Computed values

Ta₃Hf₂W₃ [Immm] by PET-OMat-S (machine-learned potential) → B_0 176 GPa
Mg₂Cd₅STe₆ [Cm], +2% [010] uniaxial strain, lateral dimensions fixed by PET-OMAD-S (machine-learned potential) → ΔE vs. the undeformed cell 2.376 meV atom⁻¹, uniaxial stress (tension positive) 1.165 GPa
Fe2ZnSi [P4/mmm] by TPSS → net magnetization 0.36 μB per atom
C₂H₁₀N₂O₅ [P2₁2₁2] by DD-r2SCANH → calculated band gap 7.75 eV
Zn2Sn2As3P [C2] by PET-OMat-S (machine-learned potential) → B_0 55 GPa
Ga₆P₂AsSb₃ [P3m1] by LDA → formation energy from the elements -0.19 eV per atom
Ba₃Ga₂O₆ [I4/mmm], under 10 GPa pressure by SCAN → calculated direct band gap 2.136 eV
CaSnTeO₆ [P312], +1% uniaxial deformation along [11̄00] by PBEsol → average electron effective mass 0.41 m0
La₂Rh₄FeAs₃ [P4̄m2] by HSE06 → calculated band gap 0.00 eV
Pb₂Hg₃Se₂Te₃ [C2/m] by HSE06 → calculated band gap 0.00 eV
NiPd2 [C2/m], at 16 GPa by PBEsol → cell volume per atom 12.4 Å³ per atom
C18H14O2Se2 [P-1], at 2 GPa by r2SCAN+D3(BJ) → cell volume per atom 9.4 Å³ per atom
YLuC3N6 [R3], on the lattice of LuScC3N6 by r2SCAN → calculated direct band gap 4.223 eV
Ti₅Cu₃Co₂ [P3m1] by PET-OMat-S (machine-learned potential) → cell volume per atom 14.3 Å³ per atom
BeZnHg3Te5 [Pm] by evGW0@r2SCAN → calculated band gap 0.81 eV
W₃Pd₂ [I4/mmm], using the Nb₃Pd₂ cell parameters by PBEsol → electronic DOS in a window of about ±0.2 eV centered on the Fermi energy 0.798 states/eV per atom
Zr₅C₄O [R3̄m] by HSE06 → calculated band gap 0.00 eV
Rh₄NiPtAl₆ [P4/mmm] by WC → calculated band gap 0.00 eV
carbon (C) [R3̄m], +0.5% uniaxial deformation along [0001] by r2SCAN+rVV10 → cell volume per atom 9.0 Å³ per atom; vs expt.: unstrained C (Fd-3m): volume = 5.67 Å³/atom (303 K, diffraction)
HfNb₂Mo [Immm], using the TiNb₂Mo cell parameters by PBEsol → electronic DOS in a window of about ±0.2 eV centered on the Fermi energy 1.058 states/eV per atom, mean Fermi velocity ⟨v_F⟩ 4.443 10⁵ m/s
Cd₆SnSiNF [F4̄3m] by PBEsol (remark: doubtful) → electronic DOS in a window of about ±0.2 eV centered on the Fermi energy 0.337 states/eV per atom
RbFeGaF₆ [P312], shear strain of +3.6% between the [0001] and [11̄00] directions by PBEsol+DMFT → largest paramagnetic-state d-shell local moment at long times 3.925 Bohr magnetons, largest unscreened (instantaneous) d-shell local moment 3.934 Bohr magnetons
Ti₂VRuN₄ [P6̄m2] by HSE03 → calculated band gap 0.00 eV
Ni2AgSn [Amm2] by SOGGA → electronic DOS in a window of about ±0.2 eV centered on the Fermi energy 0.672 states/eV per atom